DFT-r2SCAN predicts that a (11-20)-oriented Cu$_{3}$Si surface (space group P6$_{3}$/mmc) has a surface formation energy of 1.32 J m⁻².

DFT-r2SCAN predicts that Mn$_{2}$FeCoP$_{2}$ (space group Pmc2$_{1}$) has a modulus of rigidity (G) of 99 GPa and a Young's modulus E of 245 GPa.

DFT-r2SCAN gives LaPd$_{2}$ZnAl (space group P4/nmm) a formation energy of -0.79 eV atom⁻¹.

DFT-r2SCAN predicts that Ca$_{3}$GaN (space group Pm-3m) has a bulk modulus B of 55 GPa.

DFT-r2SCAN predicts that TiCrAs (space group P-62m) has a volume of 14.9 Å³ per atom.

DFT-r2SCAN gives GdCoGa$_{2}$ (space group Cmmm) a volume of 18.2 Å³ per atom.

PBEsol+DMFT at 600 K with a fixed double counting, paramagnetic gives V$_{5}$Cr (space group Cmmm) a PM-state E$_{gap}$ (DMFT) of 0.0 eV, an effective mass enhancement from dynamical mean-field theory of 1.29, a γ$_{DMFT}$ per f.u. of 28.1 mJ/(mol K²), a largest equal-time local moment along one axis in DMFT of 1.99 μ_B and a largest persistent on-site moment along one axis in the paramagnetic DMFT solution of 0.30 μ_B.

DFT-r2SCAN predicts that CrMn3P4 (space group Pm) has a max. atomic moment of 2.97 μ_B, a net magnetization of 0.00 T, an absolute spin polarisation at the Fermi level of 0.00 % and a FM stabilisation energy against the most favourable competing order of -15 meV per magnetic atom.

DFT-r2SCAN gives Rh$_{2}$AgZn$_{3}$ (space group Cmmm) a bulk modulus B of 163 GPa.

DFT-r2SCAN predicts that a (10-14)-oriented Mn$_{4}$Co$_{5}$Ga surface (space group R-3m) has a workfunction of 4.07 eV.

PBEsol+DMFT at 600 K with a fixed double counting, paramagnetic gives Ti$_{6}$Sn$_{2}$N (space group P-3m1) a PM-state E$_{gap}$ (DMFT) of 0.0 eV, an effective mass enhancement from dynamical mean-field theory of 1.30, a γ$_{DMFT}$ per f.u. of 26.6 mJ/(mol K²), a largest equal-time local moment along one axis in DMFT of 1.65 μ_B and a largest persistent on-site moment along one axis in the paramagnetic DMFT solution of 0.26 μ_B.

DFT-r2SCAN gives SrTeO$_{4}$ (space group Pbcn) a volume of 15.4 Å³ per atom. Experiment gives it a volume of 15.40 Å³/atom (295 K, diffraction).

DFT-HSE06 gives antifluorite Mg$_{2}$Ge (space group Fm-3m) a computed minimum direct energy gap of 1.72 eV, a mass density of 3.10 g/cm3 and an energy relative to competing phases of -74 meV per atom. When it is measured, the smallest direct gap is 1.64 eV (antifluorite, E0 transition at k = 0, tentative assignment, electroreflectance) and the density is 3.09 g/cm³ (cubic).

DFT-HSE06 gives Ge2As2Se5 (space group P-3m1) a computed band gap E$_{g}$ of 0.60 eV.

DFT-r2SCAN gives a (01-12)-oriented GdNi$_{3}$ surface (space group R-3m) a workfunction of 3.64 eV.

r2SCAN+U predicts that Li2Fe2Si3O10 (space group P1) has a modulus of rigidity (G) of 33 GPa and a Young's modulus E of 84 GPa.